Mn0.75Hg0.25Se [F-43m], random substitutional alloy; r²SCAN+rVV10; enthalpy of mixing: 7.7 meV atom⁻¹; Ω (regular solution model): 0.082 eV per shared site; ρ: 5.52 g/cc; volume in excess of the Vegard's law prediction: 0.0 %
BaCaAg2Sb2 (barium calcium silver antimonide) [P-3m1], (10-12) surface, outermost layer Sb, subsurface Ag; r²SCAN+rVV10; surface energy: 0.77 J/m^2
Hf0.762Y0.238NiAl [P-62m], random substitutional alloy; r²SCAN; volume: 16.0 A^3/atom
ordered ZnTe0.5S0.5 [Cm], tellurium vacancy, under growth conditions most conducive to the defect, on the 2a site at (0.43, 0, 0.79); r²SCAN with HSE06 band edges (remark: further charges may be stable); E_form (EF at midgap): 2.19 eV
zinc-blende Si0.5Ge0.5 [F-43m], pair made of a germanium vacancy and phosphorus substituting for silicon, chemically ordered alloy; HSE (remark: P_Si–v_Ge(-1) can rearrange into a lower defect; P_Si(+1) can rearrange into a lower defect; v_Ge(-2) can rearrange into a lower defect); pairing energy ((P_Si–V_Ge)^{-1} formed from P_Si^{+1} + V_Ge^{-2}, positive if bound): 1.58 eV
Sc2ZrO (scandium zirconium oxide) [Cmmm], (100) surface, outermost layer Sc2ZrO, subsurface Sc2ZrO; r²SCAN; surface energy: 1.30 J/m^2
BaPt2O6 (barium platinum oxide) [P-31m], (10-12) surface, outermost layer a half-occupied layer of BaO2, subsurface O; r²SCAN; local magnetic moment of the topmost Pt atoms: 0.31 Bohr magnetons
V0.125Ti0.875O2 [Pbca], random substitutional alloy; HSE; calculated band gap Eg: 2.78 eV [experiment: undoped Ti0.875V0.125O2 (alloy, I41/amd): band gap = 2.59 eV (295 K, diffuse reflectance)]